DFT results

Within PBEsol, GaN in P4_2/mnm, tetragonal is found to have an E_f of -0.53 eV/atom. As measured, GaN (P63mc) has a formation enthalpy of -37.7 kcal/mol (standard heat of formation extracted from N2 equilibrium pressure curve, equilibrium N2 pressure).
ZrGa2 in Cmcm, orthorhombic was studied in LAK, where its density of states within about 0.2 eV of the Fermi energy equals 0.514 states/eV per atom.
MoSSe in Cm, monoclinic was studied in HISS+SOC, where its calculated band gap equals 1.48 eV. As measured, MoSSe (P3m1) has an optical gap of 1.68 eV (film, 1 layer, photoluminescence).
Within HSE06, Fr2PI4Br in I4mm, tetragonal is found to have an average volume per atom of 50.2 Å³/atom.
TaNiGa in F-43m, cubic was studied in optB88-vdW, where its incompressibility equals 168 GPa.
Hf5Ta3V4 in I4mm, tetragonal was studied in HSE06, where its density of states within about 0.4 eV of the Fermi energy equals 0.888 states/eV per atom and its alloy formation enthalpy from the P4/nmm parent compounds Ta2V and Hf2V equals 62.78 meV per atom.
Within PBEsol+DMFT, ScPt2Ni in Cmmm is found to have a max. long-lived d moment (PM state) of 0.320 μB, a highest instantaneous on-site magnetic moment of the d electrons of 1.029 μB and a quasiparticle mass enhancement 1/Z of 1.724.
Within r²SCAN+D3(BJ), In3Ga3SSe5 in Cm, monoclinic ((001) plane strained biaxially by +1.5%, remaining dimensions unchanged) is found to have a minimum optical phonon frequency ω_min at the Γ point (imaginary modes negative) of 46.59 cm^-1.
Sr4PbTeSe4 in I4/m, tetragonal was studied in PBEsol, where its calculated direct band gap equals 1.879 eV.
SrAgSi in P6_3/mmc, hexagonal was studied in PET-OMat-S (machine-learned potential), where its average volume per atom equals 25.5 Å³/atom.
ZnCdSSe in Cm, monoclinic was studied in HSE06, where its largest normal-mode wavenumber at the simulation cell's Brillouin-zone center equals 293.7 cm^-1 and its alloy formation enthalpy from the Cm parent compounds Cd2SSe and Zn2SSe equals 9.911 meV per atom.
Within SevenNet-l3i5+D3(BJ) (machine-learned potential), KNa2P in Fm-3m, cubic is found to have an average volume per atom of 22.1 Å³/atom.